Q: What does EAM (force field) give for NiAl2 (P-3m1) (under uniaxial strain of -1.6% in the [0001] direction)?
A: The volume is 13.3 Å³/atom.

Q: What does PBEsol give for LiInSi2O6 (Pmm2) (remark: doubtful)?
A: The hole mass (harmonic mean over directions) is 1.465 m_e.

Q: What does PBEsol give for rutile SnO2 (P42/mnm) (-1% uniaxial strain along [001]) (remark: without LO-TO splitting)?
A: The highest zone-center phonon is 736 cm-1.
As measured, unstrained SnO2 (rutile, P42/mnm) has a highest zone-centre phonon of 779.2 cm⁻¹ (powder, Raman).

Task: estimate the PBEsol result for CdZnS2 (Pm) (under biaxial strain of +1.5% in the (001) plane, other dimensions fixed).
Answer: mean distance to the nearest neighbour 2.400 Å, shortest distance from Cd to its first shell of neighbours 2.489 Å and longest distance from Cd to its first shell of neighbours 2.556 Å

Task: estimate the PBE result for MgZnO2 (P3m1) (-1.5% equibiaxial strain in (0001)).
Answer: strain normal to the (0001) plane 1.474 %

Q: What does r2SCAN give for GaAl2B2N5 (R3m) (at the lattice parameters of InAl2B2N5)?
A: The electron effective mass is 0.41 m_e.

Q: What does LDA give for Ga4TeSe3 (P3m1)?
A: The formation energy is -0.49 eV/atom.

Task: estimate the PBEsol result for In3Ga3N4As2 (P3m1) (under uniaxial strain of +0.75% in the [0001] direction).
Answer: lattice constant a 3.553 Å, lattice constant c 18.55 Å, density 6.216 g/cm³, mean distance to the nearest neighbour 2.158 Å, shortest distance from In to its first shell of neighbours 2.131 Å and longest distance from In to its first shell of neighbours 2.203 Å

Q: What does PBE+D3(BJ) give for a sheet of CuAlAsI (in-plane εxx = εyy = +2.4%) (remark: doubtful)?
A: The work function is 4.12 eV.

Q: What does PBE give for Hg4SeTe3 (I-42m) (remark: doubtful: it includes the strain energy of another functional's geometry)?
A: The formation energy is -0.17 eV/atom.

Task: estimate the PET-MAD-S 1.6 (machine-learned potential) result for K5RbS6 (Amm2) (-4.5% biaxial strain in the (100) plane).
Answer: volume 29.7 Å³/atom

Q: What does PBE+D4 give for ZnGa2S4 (I-42m)?
A: The volume is 20.3 Å³/atom.